Calculations on Ca2SrO3 (P-3m1) with r²SCAN yield a lowest optical phonon at the zone centre (negative if imaginary) of 120.0 cm⁻¹, a mean electronic relative permittivity of 3.537, a long-wavelength refractive index (mean over directions) of 1.881 and a birefringence (extraordinary less ordinary index) of 0.001.
With EAM (force field), we obtain for hcp elemental iron (-0.75% biaxial strain in the (11-20) plane) a lowest optical phonon at the zone centre (negative if imaginary) of 111.7 cm⁻¹.
With HSE06, we obtain for Al2CuRh2 (P3m1) a lowest optical phonon at the zone centre (negative if imaginary) of 142.7 cm⁻¹.
Calculations on CoTa2 (I4/mcm) with PET-OMAD-S (machine-learned potential) yield a lowest optical phonon at the zone centre (negative if imaginary) of 95.41 cm⁻¹.
With r²SCAN, we obtain for Ir3Mg (Imm2) (-2.25% biaxial strain in the (001) plane, other dimensions held) a lowest optical phonon at the zone centre (negative if imaginary) of 125.8 cm⁻¹.
Calculations on CuIrWV (Pmmm) with PET-OMat-S (machine-learned potential) yield a lowest optical phonon at the zone centre (negative if imaginary) of 113.2 cm⁻¹.
Calculations on BGaAlP3 (P3m1) with GGA-PBEsol yield a lowest optical phonon at the zone centre (negative if imaginary) of 82.82 cm⁻¹.
With HSE06, we obtain for TaYSb (P4/nmm) a lowest optical phonon at the zone centre (negative if imaginary) of 94.35 cm⁻¹.
As measured, LiIO3 (P63) has a thermal conductivity of 1.27 W/(m K) (in the basal plane, 298 K), a thermal conductivity of 1.27 W/(m K) (in the basal plane, 300 K) and a thermal conductivity of 0.65 W/(m K) (along c, 298 K). With r²SCAN, we obtain for hexagonal lithium iodate a lowest optical phonon at the zone centre (negative if imaginary) of 95.94 cm⁻¹, a mean lattice thermal conductivity at 300 K of 2.239 W/(m K), a lattice thermal conductivity across the c axis at 300 K of 2.181 W/(m K), a lattice thermal conductivity along the c axis at 300 K of 2.354 W/(m K) and a mean lattice thermal conductivity at 300 K with a single isotope of each element of 2.244 W/(m K).
Experimentally, unstrained La2O3 (P-3m1) has an electronic permittivity of 4 (from refractive index squared) and a refractive index of 1.89 (at 2000 nm). With GGA-PBEsol, we obtain for hexagonal La2O3 (P-3m1) (+3% uniaxial strain along [11-20], other dimensions held) a lowest optical phonon at the zone centre (negative if imaginary) of 99.22 cm⁻¹, a mean electronic relative permittivity of 4.870 and a long-wavelength refractive index (mean over directions) of 2.207.
With PET-OMat-S (machine-learned potential), we obtain for AlW2 (I4/mcm) a lowest optical phonon at the zone centre (negative if imaginary) of 85.31 cm⁻¹.
Calculations on Pd6Ti2ZrMg3 (Immm) with PET-OMAD-S (machine-learned potential) yield a lowest optical phonon at the zone centre (negative if imaginary) of 53.89 cm⁻¹.
Calculations on Mg4KSb3 (R-3m) with HSE06 yield a lowest optical phonon at the zone centre (negative if imaginary) of 49.02 cm⁻¹.
With HSE06, we obtain for AlPtGe (F-43m) (on the lattice of PtAlSn) a lowest optical phonon at the zone centre (negative if imaginary) of 124.2 cm⁻¹.
Calculations on Al2NiPtCu2 (P4mm) with r²SCAN yield a lowest optical phonon at the zone centre (negative if imaginary) of 105.6 cm⁻¹.
Calculations on W3S8O (Cmmm) (at 4 GPa) with HSE06 yield a lowest optical phonon at the zone centre (negative if imaginary) of -512.2 cm⁻¹.